Calculated properties

At the DFT-PBE level, Cu₂CdHfO₄ (C2/m, No. 12) ((001) in-plane biaxial strain of +2%) shows an energy relative to the unstrained cell of 7.303 meV/atom and a mean in-plane stress, positive in tension of 4.054 GPa. At the MS2 level, Cd₄TeSeS₂ (Cm, No. 8) shows an electron effective mass of 0.11 electron masses. Measurements on unstrained CdS (P63mc) find a band gap of 2.42 eV. At the HSE06@PBE level, greenockite (cadmium sulphide) (+2.4% biaxial strain in (112̄0), no Poisson relaxation) shows a calculated band gap of 1.92 eV. According to WC, MoVS4 (P-6m2) (remark: doubtful: it includes the strain energy of another functional's geometry) has a formation energy of -1.13 eV per atom. According to GW (G0W0@PBE), ZnSiO3 (R32) has a calculated band gap of 5.51 eV. At the DFT-PBEsol level, MnFePdNi9 (Amm2) shows a magnetic moment of 0.96 μB per atom. According to TPSS, MgZnO₂ (Cm, No. 8) (+2.4% axial strain along [010] at fixed cross-section) has an electron effective mass of 0.26 electron masses. At the MS2 level, GeSi₅C₅Sn (R3, No. 146) shows a calculated smallest direct gap of 2.550 eV. At the PET-OMat-S (machine-learned potential) level, Ni₃Ga₂Sb₂ (C2/m, No. 12) shows a volume of 17.0 Å³ per atom. According to SCAN, Ce₂SbO₂ (I4/mmm, No. 139) has a magnetic moment of 0.22 μB per atom. At the DFT-PBE level, MgZn2O3 (Cm) (+2% biaxial strain in the (001) plane, other dimensions held) shows a hole mass (harmonic mean over directions) of 0.664 m_e, an energy relative to the unstrained cell of 8.239 meV/atom and a mean in-plane stress, positive in tension of 5.368 GPa. At the DFT-PBEsol level, AlNbO4 (Pbcn) (-2.4% biaxial strain in the (001) plane) shows an energy relative to the unstrained cell of 15.24 meV/atom and a mean in-plane stress, positive in tension of -10.40 GPa. At the PBE+D3(BJ) level, ScBN₂ (R3, No. 146) (cell parameters taken from AlBN₂) shows an electron effective mass of 0.35 electron masses. According to DFT-PBE, Hf2ZrCr2Si3 (Cmcm) has a volume of 16.0 Å³ per atom. According to MACE-MPA-0 (machine-learned potential), Ni2SeTe (P-6m2) has a volume of 17.3 Å³ per atom. At the MACE-MPA-0 (machine-learned potential) level, smithsonite (zinc carbonate) (R3̄c, No. 167) (+1.5% biaxial strain in (0001), no Poisson relaxation) shows an energy relative to the unstrained cell of 4.156 meV/atom and a mean in-plane stress, positive in tension of 4.355 GPa. At the MACE-MPA-0 (machine-learned potential) level, ZrTa (R-3m) shows a lowest optical phonon at the zone centre (negative if imaginary) of -37.81 cm⁻¹. At the DFT-PBE level, Cd₅S₂SeTe₂ (I4̄m2, No. 119) (+2.4% [001] uniaxial strain) shows a volume of 30.9 Å³ per atom. At the DFT-PBEsol level, Ba2HfRuO6 (P4/mmm) (-0.8% biaxial strain in the (001) plane) (remark: not the ground state) shows a magnetic moment of 0.13 μB per atom. According to DFT (LDA), calcium chloride (R3̄m, No. 166) (cell parameters taken from CdCl₂) has an electron effective mass of 0.77 electron masses. At the MACE-MPA-0 (machine-learned potential) level, Ti₂Nb₅ (C2/m, No. 12) ((001) in-plane biaxial strain of +1%) shows a volume of 18.0 Å³ per atom. At the DFT-PBE level, LaYAl₂S₆ (R32, No. 155) shows a calculated band gap of 1.40 eV. At the PBE+U level, Sr₃PbV₂O₉ (P6̄2c, No. 190) shows a largest spin moment on one atom of 0.000 μB. At the GW (G0W0@PBE) level, Li₅PS₄Cl₂ (Amm2, No. 38) (-0.75% [010] uniaxial strain) shows a calculated band gap of 4.66 eV.